Formula  Symmetry  Case  experiment  Functional  Remark  Result
PtCu2Al  I-4m2  neutral Cu-on-Al antisite, 32-atom cell  -  r²SCAN  -  average DOS within approximately ±0.4 eV of the Fermi level 0.308 states/eV per atom
Zr3S4Se2  P-3m1  -  -  rev-vdW-DF2  -  calculated largest energy gap near the Fermi level 0.544 eV; calculated HOMO-LUMO energy gap ΔEHL 0.544 eV
In3Te  Pnma, No. 62  (1 1 0) surface, 8.8-Å-thick slab  -  OFR2  doubtful: it includes the strain energy of another functional's geometry  surface energy γ 0.32 J/m^2
InAuSb  F-43m, No. 216  (1 1 0) surface, 7.1-Å-thick slab  -  PBEsol  -  vacuum work function 4.51 eV
PtRuO4  I41md, No. 109  neutral Ru vacancy, cell size N_atoms = 24  -  r2SCAN+D3(BJ)  -  average DOS within approximately ±0.4 eV of the Fermi level 0.474 states/eV per atom
GaNiTa  -  thin film exposing the (110) face, thickness ≈ 12 Å  -  HSE06  -  average DOS within approximately ±0.2 eV of the Fermi level 0.401 states/eV per atom
GdDyV2O8  I-4m2  -  -  PBEsol  -  crystallographic density Dx 5.693 g/cm^3; mean distance to the closest neighbouring atom 1.808 Å; lattice parameter a 7.147 Å; lattice parameter c 6.278 Å; average nearest-neighbor distance around Gd (CN = 8) 2.379 Å; average nearest-neighbor distance around Dy (CN = 8) 2.366 Å
cubic perovskite strontium ferrate(IV)  Pm-3m, No. 221  substitutional Mg on the Sr site, substituted fraction x = 1/7  -  HSE06  -  total spin moment ms of the cell 28 μB; maximum atom-resolved spin moment 3.637 μB
CoNi3Pt4Se16  P1  -  -  HSE06  -  average DOS within approximately ±0.4 eV of the Fermi level 0.168 states/eV per atom
PtWNb14  Cmmm, No. 65  neutral Nb vacancy (site 2 of 6), cell size N_atoms = 32  -  N12  -  average DOS within approximately ±0.4 eV of the Fermi level 1.062 states/eV per atom
ZnCu2O4  R3m, No. 160  neutral O vacancy (site 1 of 4), relative to the pure elements, supercell of 28 atoms  -  GAM  doubtful: it includes the strain energy of another functional's geometry  formation energy E_f -0.25 eV
Al2CoFe4  R-3m, No. 166  substitutional Hg on the Al site, substituted fraction x = 1/8  -  r²SCAN  -  average DOS within approximately ±0.4 eV of the Fermi level 0.627 states/eV per atom; degree of spin polarisation around EF -38.89 %; total spin moment ms of the cell 41.68 μB; maximum atom-resolved spin moment 2.647 μB
Co3Ru2  C2/m, No. 12  (1 0 0) surface, 7.2-Å-thick slab  -  HSE06  doubtful: it includes the strain energy of another functional's geometry  surface energy γ 2.39 J/m^2
SnZrHf2S8  C2/m, No. 12  2D sheet, 3-layer stack  -  BEEF-vdW  -  conduction band minimum below the vacuum level 5.84 eV
Sc2Hf2Zr  R-3m  (0001) surface, 13.0 Å film  -  r²SCAN  -  vacuum work function 4.30 eV
AgCsSe4  P212121, No. 19  -  band gap = 1.63 eV (optical diffuse reflectance)  PBEsol  -  calculated largest energy gap near the Fermi level 1.152 eV; calculated HOMO-LUMO energy gap ΔEHL 1.152 eV
VK2Br6  Fm-3m, No. 225  -  -  PBEsol+SOC  -  average DOS within approximately ±0.4 eV of the Fermi level 0.450 states/eV per atom; maximum atom-resolved spin moment 1.099 μB; largest single-atom μ_orb (magnitude) 0.099 μB
HgMnK2Cl6  P-1, No. 2  (1 1 0) surface, 14.4-Å-thick slab  -  r²SCAN  not the ground state  maximum atom-resolved spin moment 4.401 μB
Dy2Ba3O5Cl2  Fmmm, No. 69  substitutional Sr on the Dy site, substituted fraction x = 1/4  -  PBEsol  -  average DOS within approximately ±0.4 eV of the Fermi level 0.561 states/eV per atom; degree of spin polarisation around EF -100 %; total spin moment ms of the cell 16 μB; maximum atom-resolved spin moment 5.045 μB
RhYMg  P-62m, No. 189  (10-10) surface, 6.3-Å-thick slab  -  r²SCAN  -  surface energy γ 1.27 J/m^2
ordered Ga0.75Al0.25P0.75As0.25  Pmm2, No. 25  substitutional Te on the P site (site 3 of 6), substituted fraction x = 1/12  -  r2SCAN+D3(BJ)-ATM  -  substitution energy 1.72 eV
BaAlGe  P-6m2  neutral Al vacancy, 24-atom cell  -  PBEsol  -  average DOS within approximately ±0.4 eV of the Fermi level 0.554 states/eV per atom
NiPt4  I4/m, No. 87  neutral Ni vacancy, cell size N_atoms = 30  -  PBEsol  -  average DOS within approximately ±0.4 eV of the Fermi level 1.512 states/eV per atom; degree of spin polarisation around EF -12.39 %; total spin moment ms of the cell 4.695 μB; maximum atom-resolved spin moment 0.539 μB
LiLa2ReO6  P21/c  -  -  SevenNet-l3i5 (machine-learned potential)  -  formation energy -2.62 eV atom⁻¹